Formula & Symmetry & System & Method & Remark & Result & measured \\
\hline
Ga4TeSe2S & R3m & - & PBE+D3(BJ) & - & calculated band gap 0.54 eV & - \\
Cu₂HfSc & P4/mmm & - & AM05 & - & DOS within ~0.2 eV of E_F 1.123 states/eV per atom & - \\
NiCoPd₂Ge₂ & P6̄m2 & with the lattice vectors of Pd₂PtNiGe₂ & GGA-PBE & - & DOS within ~0.2 eV of E_F 0.662 states/eV per atom & - \\
ordered Cd₀.₂₅Zn₀.₇₅Se & Cm & external pressure of 12 GPa & GGA-PBE & - & volume 21.4 Å³/atom & - \\
c-ZrO₂ & - & external pressure of 1.5 GPa & rigid-ion Morse (force field) & - & volume 11.0 Å³/atom & ZrO2 (Fm-3m) at ambient pressure: volume = 11.34 Å³/atom (diffraction) \\
TiLa₂MgO₆ & P4/mmm & - & r²SCAN & - & calculated band gap 2.27 eV & - \\
CrYO₃ & R3̄c & (0001) plane strained biaxially by -1.5% & r²SCAN & - & magnetization M 0.00 Bohr magnetons per atom & - \\
Li2CuClBr2 & P3m1 & - & GGA-PBE & - & conduction-band effective mass 0.34 m_0 & - \\
GaFe₅La & Pnma & - & GGA-PBE & - & maximum local spin moment 2.360 μB & - \\
ordered Mg₀.₇₅Zn₀.₂₅O & Cmmm & - & DFT-LDA & - & ΔE relative to the C2/m ordered structure (42% unlike pairs) 0.737 meV atom⁻¹ & - \\
VO2(B) & C2/m & - & GGA-PBE & doubtful & maximum local spin moment 0.895 μB & - \\
BaNi2P2O8 & R-3 & +1.5% biaxial strain in the (10-10) plane & GGA-PBEsol & - & maximum local spin moment 1.561 μB; strain energy 1.971 meV atom⁻¹; mean in-plane normal stress in the tension-positive convention 2.121 GPa & unstrained BaNi2P2O8 (R-3): ordered moment = 2 μB (for Ni, 4.2 K, neutron diffraction) \\
AgAuCuSn & P3m1 & - & PET-MAD-S 1.6 (machine-learned potential) & without LO-TO splitting & highest Γ-point phonon frequency 191 cm-1 & - \\
PtMn₃N & R3̄m & - & GGA-PBEsol & - & DOS within ~0.4 eV of E_F 1.191 states/eV per atom; maximum local spin moment 2.170 μB & - \\
AlTaO4 & I-4m2 & - & SevenNet-l3i5 (machine-learned potential) & - & formation energy per atom -2.86 eV atom⁻¹ & - \\
ordered Sc₀.₅In₀.₅N & P3m1 & (0001) biaxial strain, ε_∥ = +1.5%, ε_⊥ = 0 & PET-OMat-S+D3(BJ) (machine-learned potential) & - & strain energy 6.709 meV atom⁻¹; mean in-plane normal stress in the tension-positive convention 4.604 GPa & - \\
Al₂Ga₃ScAs₆ & P3m1 & - & GGA-PBEsol & doubtful: the cell is unstable against strain in DFT & second-order elastic constant C11 113.4 GPa; second-order elastic constant C12 44.70 GPa; second-order elastic constant C13 37.86 GPa; second-order elastic constant C33 137.7 GPa; second-order elastic constant C44 -11.95 GPa & - \\
Sn₃S₅Se & P3m1 & - & PBE+D3(BJ) & - & calculated smallest valence-to-conduction band gap at the same k-point 1.199 eV & - \\
ordered Ta₁.₅Nb₀.₅O₅ & Pmm2 & - & r²SCAN & - & m_h* (harmonic average over directions) 1.823 m_0 & - \\
TiScN₂ & Pmmn & - & GGA-PBE & - & formation energy per atom -1.83 eV atom⁻¹ & - \\
LaMn2F8 & I-42m & - & r²SCAN & - & maximum local spin moment 4.220 μB & - \\
RbAgBr2 & P-3m1 & - & GGA-PBE & - & lowest zone-center optical phonon frequency (negative if imaginary) 40.29 cm-1 & - \\
VWGe2Si2 & P4/mmm & -2% biaxial strain in the (001) plane & DFT-LDA & - & DOS within ~0.2 eV of E_F 0.338 states/eV per atom & - \\
CoIr & R3̄m & - & MACE-MPA-0 (machine-learned potential) & - & volume 13.0 Å³/atom & - \\